Volume: theory against experiment

C8H7N3O3S (P-1). Calculations give 9.83 Å³/atom with r²SCAN+rVV10. Measurements give 10.71 Å³/atom (295 K, diffraction).

C4H5GdN2O7S (P21/c). Calculations give 10.37 Å³/atom with r²SCAN+rVV10. In the lab it is 10.60 Å³/atom (293 K, diffraction).

C18H20CuN2O4 (P-1). Calculations give 8.63 Å³/atom with r²SCAN+rVV10. In the lab it is 9.09 Å³/atom (150 K, diffraction) and 9.03 Å³/atom (100 K, diffraction).

La3C2Br3 (C2221). Calculations give 26.44 Å³/atom with r²SCAN+rVV10. In the lab it is 26.23 Å³/atom (diffraction).